Calculated properties

r²SCAN run on PdTe (Cmcm, #63) finished: mean atomic volume = 23 Å^3/atom [measured: PdTe (P63/mmc): volume = 21.17 Å³/atom (diffraction)]
TPSS run on RuRh3 (Pm-3m, #221) finished: mean atomic volume = 14 Å^3/atom
r²SCAN+D3(BJ)-ATM run on TaZr3C2N2 (R-3m, #166), (0001) in-plane biaxial strain of -3% finished: mean atomic volume = 11 Å^3/atom
r²SCAN run on HfSiO4 (I41/amd) finished: mean atomic volume = 11 Å^3/atom [measured: volume = 10.73 Å³/atom (diffraction)]